First-principles data

compound  space group  case  theory  calculated E_g (direct) [eV]  measured
CFKO3Sr  #187  ε_biax = -1% in the (0001) plane  LDA  4.283  unstrained CFKO3Sr (P-6m2): optical gap 6.36 eV (single crystal, UV transmission cut-off wavelength)